In6P3AsSb2 [P3m1, trigonal], uniaxially strained by -1.5% along [1-100], zero transverse strain by SG4 (remark: without LO-TO splitting) -> top zone-centre optical mode 317 cm^-1
Mo3Rh2Co [P-6m2, hexagonal], at p = 2 GPa by r2SCAN meta-GGA (remark: without LO-TO splitting) -> top zone-centre optical mode 226 cm^-1
CuScSe2 [I-42d] by PET-OMat-S (machine-learned potential) (remark: without LO-TO splitting) -> top zone-centre optical mode 273 cm^-1
PbZn3Te4 [P-43m] by AM05+U (remark: without LO-TO splitting) -> top zone-centre optical mode 156 cm^-1
rhombohedral P by PET-OMAD-S (machine-learned potential) (remark: without LO-TO splitting) -> top zone-centre optical mode 307 cm^-1 [expt.: P (orthorhombic A17 black phosphorus, Cmce): highest zone-centre phonon = 467 cm⁻¹ (Raman)]
Ti3Ru2Ga [P4/mmm, tetragonal] by MACE-MPA-0 (machine-learned potential) (remark: without LO-TO splitting) -> top zone-centre optical mode 278 cm^-1
TiV5W2 [I4/mmm, tetragonal] by DFT (PBEsol) (remark: without LO-TO splitting) -> top zone-centre optical mode 284 cm^-1
SnSc4S7 [P-3m1, trigonal] by rVV10 (remark: without LO-TO splitting) -> top zone-centre optical mode 345 cm^-1
MnAgZnIn [P4mm, tetragonal], uniaxial strain ∥ [110]: -0.75% by r2SCAN meta-GGA (remark: without LO-TO splitting) -> top zone-centre optical mode 195 cm^-1
FePdCu2 [P4mm], +2% uniaxial strain along [100], other dimensions held by EAM (force field) (remark: without LO-TO splitting) -> top zone-centre optical mode 251 cm^-1
CdInGaSe2Te2 [C2], +2.4% uniaxial strain along [001] by r2SCAN meta-GGA (remark: without LO-TO splitting) -> top zone-centre optical mode 237 cm^-1
SrCaI4 [P2/m, monoclinic], +2% (100) biaxial strain by HSE06+D3 (remark: without LO-TO splitting) -> top zone-centre optical mode 182 cm^-1